First-principles data

[DFT (LDA)] Fe4HfMnO8 in F-43m, cubic (remark: not the ground state): net spin moment = 1.50 μ_B/atom
[DFT-PBE] AuAg5 in P-3m1, trigonal, Li atom occupying an Ag lattice site (site 2 of 3), 1 in 20 (remark: doubtful: it includes the strain energy of another functional's geometry): substitutional energy = -0.62 eV
[DFT-r2SCAN] ordered TiW0.5Mo0.5Si2 in Pmm2, orthorhombic: D(E) averaged from about 0.4 eV below to about 0.4 eV above EF = 0.400 states/eV per atom
[DFT (LDA)] cubic scandium nitride: atomic volume = 10.9 Å3/atom [experiment: volume 10.94 Å³/atom (diffraction)]
[DFT-PBE] CoNiSi2As2(11-20) surface in R3m, rhombohedral, 4.1 Å film: mean distance to the closest neighbouring atom = 2.273 Å, height difference between the highest and lowest nuclei in the film = 3.367 Å, shortest interatomic distance = 2.169 Å
[DFT-PBEsol] ordered SnSi1.5Ge0.5C2 in R3m, rhombohedral: atomic volume = 14.4 Å3/atom
[DFT-PBEsol] WSiC2(11-20) surface in P63mc, hexagonal, 6.2 Å film: surface formation energy = 2.21 J m-2
[DFT (LDA)] ordered Ga0.5Al0.5P in Cm, monoclinic, neutral P vacancy defect (site 3 of 6), 36-atom cell (remark: doubtful): total magnetization of the cell = 0.385 Bohr magnetons, maximum atom-resolved spin moment = 0.082 Bohr magnetons
[DFT-PBE] NiW(110) surface in P4/mmm, tetragonal, 5.6 Å film (remark: doubtful): D(E) averaged from about 0.2 eV below to about 0.2 eV above EF = 1.036 states/eV per atom
[PBE+D3(BJ)] W2SSe3 in P2/m, sheet, 1 layer: heat of formation = -0.55 eV/atom
[MACE-MPA-0 (machine-learned potential)] NbSnO4 in P-4m2, tetragonal: atomic volume = 12.0 Å3/atom
[DFT-r2SCAN] alpha-Ta2C in P-3m1, (10-10) surface, 16.1 Å film: WF = 3.71 eV
[DFT-PBE] lithium sulfide in Immm, orthorhombic, Br atom occupying a S lattice site, under +3.6% of biaxial strain in the (110) plane, 1 in 8: cell length a = 4.047 Å, cell length b = 4.177 Å, c = 5.907 Å, average of the 8 shortest interatomic distances from the doping site = 2.753 Å, relative change in volume per atom = 1.269 %
[PBE+D2] cupric oxide, ultrathin sheet: WF = 4.71 eV
[DFT-PBEsol] ordered Ta0.6Nb0.4N in Amm2, orthorhombic: D(E) averaged from about 0.4 eV below to about 0.4 eV above EF = 0.111 states/eV per atom
[WC] Al2CTe in R3m, rhombohedral: calculated bandgap = 0.00 eV
[PET-OMat-S (machine-learned potential)] Ti4C3N in Pm-3m, V substituting for Ti (next to 4 C and 2 N), 1 in 16: substitutional energy = 1.13 eV
[PET-OMat-S (machine-learned potential)] B20 cobalt monogermanide: atomic volume = 12.5 Å3/atom
[DFT-PBEsol] ZrS2, sheet, under -0.75% of biaxial strain in its plane: ionization energy = 6.32 eV
[r2SCAN+D3(BJ)] ordered Cd0.5Zn0.5Cl2 in C2/m, monoclinic, ultrathin sheet, 1 layer: calculated bandgap = 4.78 eV
[SevenNet-0 (machine-learned potential)] Zn2Al3 in C2/m, (001) surface, 6.0 Å film: surface formation energy = 0.53 J m-2
[DFT-PBEsol] Fe2PtNi(110) surface in Pmmm, orthorhombic, 6.3 Å film: mean distance to the closest neighbouring atom = 2.480 Å, height difference between the highest and lowest nuclei in the film = 4.284 Å, shortest interatomic distance = 2.440 Å
[DFT-r2SCAN] ordered Ga0.375Al0.625As in Cm, monoclinic: hole effective mass mh* harmonically averaged over directions = 0.204 m0
[DFT-PBEsol] In4Al2PAs5 in Cm: avg. distance from Al to its 4 NNs = 2.467 Å